Simulation summary

| compound | space group | case | method | remark | E_form [eV per atom] | lab value |
|---|---|---|---|---|---|---|
| Au1 Cs3 Ge4 | Pmmn | - | r2SCAN | doubtful: it includes the strain energy of another functional's geometry | -0.34 | - |
| MgSc4In2HfO12 | C2 | - | MACE-MPA-0+D3(BJ) (machine-learned potential) | - | -3.00 | - |
| SnBi2Se2S | Imm2 | - | PBE | - | -0.22 | - |
| Cs4 I8 In3 Tl1 | P-3m1 | - | PBEsol | doubtful: it includes the strain energy of another functional's geometry | -1.10 | - |
| tetradymite-type Bi2Se2Te | - | isolated sheet, 1 layer | PBE+D3(BJ) | - | -0.23 | - |
| 1T-PtSe2 | P-3m1 | - | MACE-MPA-0 (machine-learned potential) | doubtful: it includes the strain energy of another functional's geometry | -0.35 | - |
| WMoO6 | Pm | - | r2SCAN+rVV10 | doubtful: it includes the strain energy of another functional's geometry | -2.18 | - |
| S3 Se1 Ta2 | - | isolated sheet | PET-OMat-S (machine-learned potential) | - | -1.00 | - |
| yttrium orthoniobate | P2/c | - | revPBE | doubtful: it includes the strain energy of another functional's geometry | -3.01 | - |
| Pb4Si5Ge3 | P3m1 | - | PBE | - | 0.35 | - |
| Ge3 N8 Si3 | C2 | - | LAK | doubtful: it includes the strain energy of another functional's geometry | -0.61 | - |
| Al2 Ga4 S3 Se9 Tl6 | Cm | - | MACE-MPA-0 (machine-learned potential) | doubtful: it includes the strain energy of another functional's geometry | -0.34 | - |
| zirconium(IV) telluride | P-3m1 | - | PBE+rVV10L | doubtful: it includes the strain energy of another functional's geometry | -0.87 | formation enthalpy -294.1 kJ/mol (powder, 298.15 K, fluorine combustion calorimetry) |
| Ga1 O6 Sc3 | R3 | - | PBEsol | - | -3.19 | - |
| 2H-WS2 | P63/mmc | - | PET-OMAD-S (machine-learned potential) | doubtful: it includes the strain energy of another functional's geometry | -0.91 | formation enthalpy -259.4 kJ/mol, or -0.8962 eV/atom (thermochemical tables) |
| In2 Se1 Te1 | R3m | - | PET-OMat-S+D3(BJ) (machine-learned potential) | - | -0.37 | - |